PBE gives GeSi2N4 in Pm (+1.5% biaxial strain in the (100) plane) a longest distance from Ge to its first shell of neighbours of 1.877 Å and a strain normal to the (100) plane of -1.133 %.
LAK predicts that Ge4SnSeTe4 in P4mm (remark: doubtful) has a density of states within about 0.2 eV of the Fermi level of 0.356 states/eV per atom.
r2SCAN gives the barium ruthenium tantalum oxide Ba2RuTaO6 in P4/mmm a density of states within about 0.2 eV of the Fermi level of 0.208 states/eV per atom, a spin polarisation near the Fermi level of -76.78 % and a largest spin moment on one atom of 0.831 μB.
r2SCAN predicts that the potassium lithium tin nitride KLiSnN2 in P-4m2 (+0.5% biaxial strain in the (100) plane) has a volume of 17.3 Å³/atom.
PBE gives intermetallic ReAl6 in Cmcm (+1.6% uniaxial strain along [100]) a volume of 16.5 Å³/atom.
PBE+D3(BJ) gives AlBP2 in P-6m2 (at 1.5 GPa) a lattice constant a of 3.264 Å, a lattice constant c of 24.74 Å, a density of 2.902 g/cm³, a mean distance to the nearest neighbour of 2.106 Å, a shortest distance from P to its first shell of neighbours of 1.885 Å and a longest distance from P to its first shell of neighbours of 2.411 Å.
PBEsol gives a sheet of H2MnO2 (+1% biaxial strain in its plane) a net magnetic moment of 1.00 μB/atom.
PBEsol gives the rhenium nitride Re3N in P-6m2 a volume of 12.1 Å³/atom.
In the lab, FeSi (P213) shows a bulk modulus of 160 GPa (B20, powder, neutron diffraction). PBEsol gives epsilon-FeSi a bulk modulus of 240 GPa.
GW (G0W0@LDA) gives WMoSe3Te in P3m1 (-2.25% uniaxial strain along [1-100]) (remark: doubtful) a theoretical smallest direct gap of 0.891 eV.
PBE gives intermetallic Mn2NiZnAl4 in Pmmm a lattice constant a of 2.808 Å, a lattice constant b of 5.613 Å, a lattice constant c of 6.777 Å, a density of 5.315 g/cm³ and a mean distance to the nearest neighbour of 2.588 Å.
HSE06 gives a sheet of V2SbPSe6 a largest spin moment on one atom of 2.182 μB.